Calculated properties

r²SCAN0 gives calciotantite (CaTa₄O₁₁) an electronic permittivity of 4.16. Experimentally, GeS (Pnma) has a = 10.481, b = 3.646, c = 4.299 Å (diffraction, on the paper's own axes). RPBE gives α-GeS (remark: it relaxed far from the starting structure) a lattice constant a of 15.118 Å, a lattice constant b of 3.615 Å and a lattice constant c of 4.942 Å. Measurements on GeS2 (P21/c) find a formation enthalpy of -125 kJ/mol (at 298 K, by fluorine bomb calorimetry). rev-vdW-DF2 gives beta-GeS₂ (P2₁/c) an energy of formation of -0.3 eV per atom. In the lab, MnMoO4 (C2/m) shows a refractive index of 2.11 (mean index, strongly birefringent). PBE0 gives wolframite-type MnMoO₄ (remark: of the electrons alone, at long wavelengths) a refractive index of 2.26 and a birefringence of 0.215. Experimentally, TiRu (Pm-3m) has a = 3.067 Å (B2). r²SCAN+D4 predicts that B2 TiRu (Pm-3m) has a lattice constant a of 3.061 Å. Experiment gives BaZrO3 (Pm-3m) a volume of 14.73 Å³/atom (diffraction). BEEF-vdW predicts that cubic BaZrO₃ has a volume of 15 Å³ per atom. In experiments on Cs2CO3 (P21/c), the formation enthalpy is -1139.7 kJ/mol (298 K). HSEsol predicts that monoclinic Cs₂CO₃ (P2₁/c) has an energy of formation of -1.8 eV per atom. In the lab, Re2O7 (P212121) shows a formation enthalpy of -1238 kJ/mol, or -1.426 eV/atom (298 K). DFT (LDA) predicts that orthorhombic Re₂O₇ (P2₁2₁2₁) has an energy of formation of -1.8 eV per atom.